DFT results

Calculations on PbNdV2O5 (P4/mmm) with CHGNet 0.3.0 (machine-learned potential) yield a V/N of 13.9 Å³ per atom. With DFT (LDA), we obtain for Cs2CuBiF6 (Fm-3m) a computed band gap of 1.11 eV. With DFT-PBEsol, we obtain for PtNi3Ge4 (R3) a calculated density of 10.16 g/cm³, a mean NN distance of 2.477 Å, a cell length a of 6.904 Å and a ⟨d⟩ from the Ge site to its 13 NNs of 2.756 Å. Calculations on CoCu (P3m1) (biaxially strained by +1% in the (0001) plane, cell otherwise fixed) with DFT-PBE yield a magnetization M of 0.81 μB/atom. With DFT-PBE, we obtain for ordered In0.375Ga0.375Al0.25N (Cm) (under biaxial strain of +1.5% in the (100) plane) a computed lowest direct bandgap of 0.775 eV. Calculations on NbTiSi4 (F222) with DFT-PBEsol yield a heat of formation of -0.66 eV atom⁻¹. Calculations on AgTiS2 (R3m) with DFT (r2SCAN) yield a heat of formation of -1.02 eV atom⁻¹. Calculations on HgCd2Zn2S5 (R3m) (+1% biaxial strain in the (0001) plane) with CHGNet 0.3.0 (machine-learned potential) yield a ΔE vs. the undeformed cell of 0.768 meV/atom and a mean in-plane normal stress in the tension-positive convention of 0.474 GPa. Calculations on a sheet of Mo3Se5S (-0.75% biaxial strain in its plane) with CHGNet 0.3.0+D3(BJ) (machine-learned potential) yield a ΔE vs. the undeformed cell of 1.723 meV/atom and a mean normal membrane stress (tension positive) of -1.185 N/m. With hybrid DFT (HSE06), we obtain for OsPb (P213) (remark: doubtful: the step to a band edge, which was taken from another method's bands, may not hold here) a computed band gap of 0.46 eV. As measured, unstrained BaTiO3 (Pm-3m) has a volume of 13.14 Å³/atom (298 K, diffraction). Calculations on cubic barium metatitanate (under biaxial strain of +2.4% in the (001) plane) with DFT-PBE yield a V/N of 13.5 Å³ per atom. With DFT-PBE, we obtain for ZrMnSn2 (Pmm2) (antiferromagnetic order between adjacent (100) planes) a magnetization M of 0.00 μB/atom. In experiments on Ti3C2Si (P63/mmc), the volume is 12.06 Å³/atom (diffraction). With DFT-PBE, we obtain for Ti3C2Si (P63/mmc) a V/N of 12.1 Å³ per atom. Calculations on Pb2TiSnO6 (I4/m) (at a pressure of 8 GPa) with DFT-PBEsol yield a cell length a of 5.532 Å, a lattice constant c of 7.983 Å, a calculated density of 9.203 g/cm³ and a mean NN distance of 2.075 Å. Calculations on CuMn2AsSe4 (Cm) with DFT (LDA) yield a magnetization M of 0.00 μB/atom. Calculations on a sheet of ordered NbWS2Te1.5Se0.5 with DFT (LDA) (remark: doubtful) yield a work function φ of 5.84 eV. With DFT-PBE, we obtain for Dy2MnZn2Ge6 (Cmcm) a cell length a of 5.793 Å, a unit-cell edge length b of 24.70 Å and a lattice constant c of 5.783 Å. In experiments on unstrained PbTe (rocksalt, Fm-3m), the smallest direct gap is 0.32 eV (300 K). Calculations on rock-salt PbTe (Fm-3m) (+1% biaxial strain in the (001) plane, other dimensions held) with PBE0@PBE yield a computed lowest direct bandgap of 1.637 eV. Calculations on Hf3TiCN3 (I4mm) with DFT-PBE yield a V/N of 11.5 Å³ per atom. Calculations on Ti2Ta2NbIr5 (P4/mmm) with DFT-PBEsol yield a density of states within about 0.2 eV of the Fermi energy of 0.780 states/eV per atom. Measurements on Mg0.5Zn0.5O (alloy, P63mc) find a band gap of 4.5 eV (film). Calculations on ordered Mg0.5Zn0.5O (P4/mmm) (-1% axial strain in the [100] direction) with DFT (LDA) yield a computed lowest direct bandgap of 3.158 eV. Calculations on SrAlGa (P-6m2) with DFT (r2SCAN) yield a density of states within about 0.2 eV of the Fermi energy of 0.441 states/eV per atom and a mean Fermi velocity ⟨vF⟩ of 5.314 10⁵ m/s. With rSCAN, we obtain for SnGe2SiO8 (Pm) (-4.5% uniaxial strain along [010]) a hole effective mass (harmonic mean over directions) of 1.405 m₀. Calculations on a sheet of BiTeI with BLYP yield a computed lowest direct bandgap of 1.780 eV. With PBE+D3(BJ), we obtain for kesterite MgCu2SnS4 (-0.75% axial strain in the [001] direction) an electron effective mass m* of 0.13 m₀. With DFT-PBE, we obtain for CuAsSe2 (P-4m2) a density of states within about 0.2 eV of the Fermi energy of 0.361 states/eV per atom and a mean Fermi velocity ⟨vF⟩ of 3.947 10⁵ m/s. With PBE+D3(BJ), we obtain for Bi6S2Se3Te4 (Cm) a calculated density of 7.661 g/cm³, a mean NN distance of 2.944 Å, a cell length a of 21.87 Å, a unit-cell edge length b of 4.212 Å, a lattice constant c of 9.990 Å and an angle β between the conventional lattice vectors a and c of 103.3 °. With DFT-PBEsol, we obtain for In2Ga2P3Sb (Cmm2) (Ima2 order) a calculated density of 4.910 g/cm³, a mean NN distance of 2.466 Å, a cell length a of 8.175 Å, a unit-cell edge length b of 8.248 Å and a lattice constant c of 5.857 Å. With DFT-PBE, we obtain for Pt3Ni3GeSi2 (I-4m2) a V/N of 14.8 Å³ per atom. Calculations on ordered CoNiSi0.5Ge1.5 (Pm) (under biaxial strain of +1.6% in the (001) plane) with DFT-PBEsol yield a largest Co–ligand distance in the first coordination shell of 2.811 Å and a strain along the (001) plane normal of -1.632 %. Calculations on CuGaCr2Se6 (R3) (+0.5% axial strain in the [0001] direction) with MACE-MPA-0 (machine-learned potential) yield a V/N of 21.0 Å³ per atom. With DFT-PBE, we obtain for TiNi (titanium nickelide) (P-6m2) (constrained to the TiCu lattice) a density of states within about 0.2 eV of the Fermi energy of 1.730 states/eV per atom, a mean Fermi velocity ⟨vF⟩ of 2.306 10⁵ m/s and a maximum atom-resolved spin moment of 0.001 μB.